Benchmark for MnHP2O7 (P21/c)

Volume: calculated: r²SCAN+U 11.21 Å³/atom | experiment: 11.04 Å³/atom (diffraction)